Q: What does HSE give for the (112̄0) surface of trigonal In₃As₂Sb (P3m1) (d_slab = 4.4 Å)?
A: The CBM depth below vacuum is 3.38 eV.

Q: What does GGA-PBE give for the (112̄0) surface of rhombohedral ordered Cd₀.₆Hg₀.₂Zn₀.₂Te (R3m) (d_slab = 9.2 Å)?
A: The CBM depth below vacuum is 4.03 eV.

Task: estimate the PBE0@PBE result for a (101̄0)-cut slab of cadmium(II) telluride (~12 Å thick, outermost Te replaced by Se).
Answer: CBM depth below vacuum 3.98 eV

Q: What does BLYP give for the (11-20) surface of ScInO3 (R3c) (10.8 Å film)?
A: The CBM depth below vacuum is 4.09 eV.

Q: What does GGA-PBEsol give for the (110) surface of gallium monophosphide (d_slab = 9.6 Å)?
A: The CBM depth below vacuum is 4.47 eV.
In experiments on it, the electron affinity is 3.74 eV ((110) face, photoemission ionisation energy less the band gap).

Q: What does HSE06@PBE give for the (10-10) surface of LiBaBi (P-62m) (14.5 Å film)?
A: The CBM depth below vacuum is 1.97 eV.

Q: What does PBE+D3(BJ) give for the (112̄0) surface of rhombohedral sodium lanthanum oxide (R3̄m) (d_slab = 7.2 Å)?
A: The CBM depth below vacuum is 1.23 eV.

Task: estimate the GGA-PBEsol result for the (001) surface of monoclinic ordered Ge₀.₅Si₀.₅O₂ (P2₁/c) (d_slab = 7.0 Å).
Answer: CBM depth below vacuum 4.26 eV

Task: estimate the HSE result for the (112̄0) surface of rhombohedral Al₂CTe (R3m) (d_slab = 5.4 Å) (remark: doubtful: the step to a band edge, which was taken from another method's bands, may not hold here).
Answer: CBM depth below vacuum 3.99 eV

Q: What does GGA-PBEsol give for the (11-20) surface of AlBN2 (R3m) (8.6 Å film)?
A: The CBM depth below vacuum is 2.68 eV.

Q: What does GGA-PBE give for the (110) surface of aluminium arsenide (d_slab = 22.3 Å)?
A: The CBM depth below vacuum is 4.32 eV.
When AlAs (F-43m) is measured, the electron affinity is 3.5 eV (approximate value).

Q: What does GGA-PBE give for the (100) surface of tetragonal SiGe₅ (I4̄m2) (hydrogen-terminated film, 4.0 Å thick)?
A: The CBM depth below vacuum is 2.91 eV.

Task: estimate the HSE06@PBE result for the (100) surface of tetragonal In₂GaP₃ (I4̄m2) (d_slab = 6.1 Å).
Answer: CBM depth below vacuum 4.56 eV

Task: estimate the GGA-PBEsol result for the (100) surface of GaPO4 (I-4) (7.4 Å film).
Answer: CBM depth below vacuum 5.40 eV

Task: estimate the r²SCAN result for the (001) surface of MnMoO4 (P2/c) (4.7 Å film) (remark: not the ground state).
Answer: CBM depth below vacuum 5.01 eV

Task: estimate the rev-vdW-DF2 result for a sheet of PtAsF (P3m1) (1 layer) (remark: doubtful).
Answer: CBM depth below vacuum 4.29 eV

Q: What does DFT-LDA give for the (001) surface of tetragonal magnesium dicarbide (I4/mmm) (d_slab = 14.1 Å)?
A: The CBM depth below vacuum is 5.00 eV.

Q: What does GGA-PBEsol give for the (10-10) surface of wurtzite ZnSe (P63mc) (3.5 Å film)?
A: The CBM depth below vacuum is 3.36 eV.
In experiments on ZnSe (F-43m), the electron affinity is 4.09 eV (300 K).

Q: What does GGA-PBE give for the (001) surface of tetragonal sodium orthothiostannate (P4̄2₁c) (d_slab = 10.5 Å)?
A: The CBM depth below vacuum is 3.81 eV.

Q: What does HSE06@PBE give for a (0001) film of Rh2S3 (about 8 Å thick, with Ir for the outermost Rh)?
A: The CBM depth below vacuum is 5.20 eV.

Q: What does GGA-PBEsol give for the (11-20) surface of wurtzite InN (P63mc) (7.1 Å film)?
A: The CBM depth below vacuum is 4.89 eV.
When InN (P63mc) is measured, the electron affinity is 5.8 eV (approximate value).

Q: What does GGA-PBEsol give for the (112̄0) surface of trigonal In₂CS (P3m1) (d_slab = 5.7 Å)?
A: The CBM depth below vacuum is 4.57 eV.

Q: What does HSE03 give for a nanosheet of hexagonal boron monoarsenide (P6₃/mmc) (3-layer-thick film)?
A: The CBM depth below vacuum is 4.90 eV.

Q: What does GGA-PBE give for the (100) surface of orthorhombic Cs₂Se₃ (Cmc2₁) (d_slab = 16.2 Å)?
A: The CBM depth below vacuum is 3.52 eV.